1. trigonal CoAuCuBi₃ (P3̄m1, #164): r2SCAN meta-GGA mean atomic volume 21.8 Å³ per atom
2. trigonal silicon diselenide (P3̄m1, #164): MACE-MPA-0+D3(BJ) (machine-learned potential) mean atomic volume 20.7 Å³ per atom; vs experiment: SiSe2 (Ibam): volume = 28.25 Å³/atom (diffraction)
3. monoclinic AuGe₄GaSb₄ (P2, #3), at 3 GPa: r2SCAN meta-GGA (remark: doubtful: this method may have relaxed the cell to another structure than the given one) mean atomic volume 23.3 Å³ per atom
4. orthorhombic strontium pyroniobate (Cmc2₁, #36): PET-OMAD-S (machine-learned potential) mean atomic volume 13.7 Å³ per atom; vs experiment: volume = 13.58 Å³/atom (diffraction)
5. triclinic Co₄Pt₆Ni₂CuAu₃ (P1, #1): DFT (PBEsol) mean atomic volume 13.6 Å³ per atom
6. ZrO2 (P42/nmc): r2SCAN meta-GGA mean atomic volume 11.3 Å³ per atom; vs experiment: volume = 11.16 Å³/atom (diffraction)
7. orthorhombic barium indate, +2% uniaxial strain along [010]: DFT (PBEsol) mean atomic volume 16.9 Å³ per atom; vs experiment: unstrained Ba2In2O5 (Ima2): volume = 16.97 Å³/atom (diffraction)
8. TiAlO3 (R-3), +1.5% biaxial strain in the (0001) plane: MACE-MPA-0 (machine-learned potential) mean atomic volume 9.8 Å³ per atom
9. hexagonal TaNi₅ (P6̄2m, #189): EAM (force field) mean atomic volume 11.6 Å³ per atom
10. orthorhombic TaNb₃N₄ (Pmm2, #25): r2SCAN meta-GGA mean atomic volume 10.7 Å³ per atom
11. rhombohedral Cd₂Pb₃S₃Se₂ (R3̄m, #166): r2SCAN+SOC mean atomic volume 24.9 Å³ per atom
12. orthorhombic nickel trialuminide (Pmmm, #47): PET-OMAD-S (machine-learned potential) mean atomic volume 13.8 Å³ per atom